With GFN1-xTB (tight binding), we obtain for hcp Ru [P63/mmc] a Hill shear modulus of 146.8 GPa, a Young's modulus E in the Hill approximation of 359.3 GPa, an energy relative to the face-centred cubic (fcc) structure of -24.56 meV per atom, an isotropic Poisson ratio (VRH) of 0.224, a polycrystalline longitudinal sound velocity of 5.878 km s⁻¹ and a polycrystalline transverse sound velocity of 3.506 km s⁻¹. Measurements on it find a shear modulus of 171 GPa (hcp, 298 K, approximate), a Young's modulus of 413.8 GPa (hcp), a Poisson's ratio of 0.251 (hcp), a longitudinal speed of sound of 6.78 km/s (single crystal, 295 K) and a transverse speed of sound of 3740 m/s (hcp).